## CaPd5 (Cmmm)
DFT-r2SCAN results
ρ: 9.71 g/cm³
signed distance to the hull of all other phases (positive above): 47 meV per atom
crystal binding energy relative to isolated atoms: 4.10 eV per atom
D(E_F): 0.94 per eV per atom

## HgZnO2 (R-3m)
DD-r2SCANH with spin-orbit coupling results
energy by which the lowest direct gap exceeds the band gap with the DD-r2SCANH functional: 0.05 eV

## Ni2Al2Si (P-3m1)
DFT-r2SCAN results
ρ: 5.13 g/cm³
signed distance to the hull of all other phases (positive above): 15 meV per atom
crystal binding energy relative to isolated atoms: 4.82 eV per atom
D(E_F): 0.24 per eV per atom

## CuGaI4 (I-4)
DFT-HSE06 results
calculated minimum direct energy gap: 3.03 eV

## Y2CdO4 (Fd-3m)
DFT-r2SCAN results
ρ: 5.44 g/cm³
signed distance to the hull of all other phases (positive above): 82 meV per atom
crystal binding energy relative to isolated atoms: 6.00 eV per atom

## InAl3N4 (Pmn2_1)
DFT-r2SCAN results
ρ: 4.54 g/cm³
signed distance to the hull of all other phases (positive above): 22 meV per atom
crystal binding energy relative to isolated atoms: 5.27 eV per atom

## tetragonal KN3 (I4/mcm)
r2SCAN+rVV10 results
volume per atom: 15.8 A^3/atom
measured: volume = 16.62 Å³/atom (diffraction)

## Ta3Ge4Si2 (C222)
DFT-r2SCAN results
ΔH_f: -0.27 eV per atom

## BaBe2O3 (R3)
diffusion Monte Carlo on cohesion (with LDA's fixed nodes) results
DMC atomization energy per atom: 5.73 eV per atom

## Na8O3(O2) (Cmmm)
DFT-r2SCAN results
magnetization M: 0.00 μB per atom

## Pd11Tl5 (P4/mmm)
DFT-r2SCAN results
ρ: 13.29 g/cm³
crystal binding energy relative to isolated atoms: 3.66 eV per atom
D(E_F): 0.469 per eV per atom

## defect chalcopyrite ZnAl2Se4, Be replacing Al
r2SCAN+rVV10, against HSE06's band edges results
dopant acceptor level above the VBM: 0.79 eV
trap depth of the deepest defect level, relative to the nearest band edge: 0.79 eV

## cubic double perovskite Ba2ScTaO6
an optimally tuned hybrid (PBE-based) results
tuned short-range Fock exchange fraction α: 23.5 %
spread of the WF selected for tuning: 1.46 Å²

## KMgH2F (P4/mmm), (112) surface
r2SCAN+rVV10 results
surface energy γ: 0.71 J m⁻²

## Rh/Ir/Ru(0001) (ε = −0.2%, T = 190 °C)
Our DFT code (PBE) results
ε_d: -1.94 eV
minimum exchange energy with the second layer: 0.09 eV
E_ad of CO: -1.97 eV
C–O stretch frequency of on-top CO: 2035 cm⁻¹

## KSrFe4P4 (Cmmm), (001) surface
RPBE results
dissociation barrier of adsorbed N2 (RPBE): 1.83 eV
RPBE energy barrier for dissociative chemisorption of N2(g): 0.92 eV
DFT-RPBE energy of side-by-side N2 dissociation products: -0.91 eV
RPBE transition-state energy for N2 dissociation: 0.92 eV
adsorption energy of intact N2 (RPBE): -0.91 eV

## Ac2IF5 (P-3m1)
DFT-r2SCAN results
compression modulus: 36 GPa

## selenium–gallium defect in 2-micron-thick silicon with a doping level of 1.2e15/cm³
VASP (PBE, one k-point) results
first defect level relative to the VBM: 0.707 eV
depth of the last level below the conduction band edge: 0.448 eV
log10(J_dark): -17.0 A/cm²

## In2BrCl (Fm-3m)
r2SCAN+rVV10 results
ΔH_f: -0.82 eV per atom

## ZrSeS2 (P2_1/m)
rev-vdW-DF2 results
volume per atom: 21.5 A^3/atom

## TlNi2Se2 (I4/mmm), (103) surface, no spin
DFT-PBE results
work function: 4.49 eV

## Ti2ON2 (Iba2)
DFT-r2SCAN results
magnetization M: 0.00 μB per atom

## PrCo2Ga5 (Immm)
DFT-r2SCAN results
remark: 4f moments left out
magnetization M: 0.00 μB per atom

## CsTh3As4 (R-3m), (0001) surface, another cut
DFT-PBE results
surface energy γ: 0.60 J m⁻²